DFT results

orthorhombic PdS2 by rev-vdW-DF2 → mean atomic volume 19.1 Å3/atom [measured: volume 18.99 Å³/atom (diffraction)]